Calculated properties

[r2SCAN+rVV10] Al3IrCa3Si2 [P-62m], (10-10) face, film 5.9 angstroms in thickness: calculated E_gap = 0.0 eV
[HSE06] perovskite CrInO3, (100) face, film 8.0 angstroms in thickness (remark: not the ground state): calculated E_gap = 2.1 eV
[PBEsol+DMFT] Rh5La2B4 [Fmmm]: calculated E_gap = 0.0 eV
[WC] ordered BeZn2.5Hg1.5Te5 [Pm]: calculated E_gap = 0.5 eV
[r2SCAN+rVV10] half-Heusler CdNaAs, (110) face, film 4.6 angstroms in thickness: calculated E_gap = 0.9 eV
[MS-B86bl] In2AsSb [I-42d], (110) surface, 6.7 Å film: calculated E_gap = 0.4 eV; vs expt.: InAs0.50Sb0.50 (alloy, zinc blende, F-43m): band gap = 0.11 eV (film, 5 K, magneto-infrared transmission)
[HSE06] Ti4HfC2N3 [C2/m], (001) face, film 4.8 angstroms in thickness: calculated E_gap = 0.0 eV
[HSE06] Pd4Au3Sn2 [C2/m], (010) surface, 8.3 Å film: calculated E_gap = 0.0 eV
[r²SCAN] Rh6VTi5 [Immm], (001) face, film 12.1 angstroms in thickness: calculated E_gap = 0.0 eV
[HSE06] Cu2Mg5Ca [Immm], (100) face, film 10.2 angstroms in thickness: calculated E_gap = 0.0 eV
[HISS] AgMg3Sr4 [P4/mmm], (110) face, film 11.4 angstroms in thickness: calculated E_gap = 0.0 eV
[HSE06] RuTa [Cmmm], (010) face, film 10.1 angstroms in thickness: calculated E_gap = 0.0 eV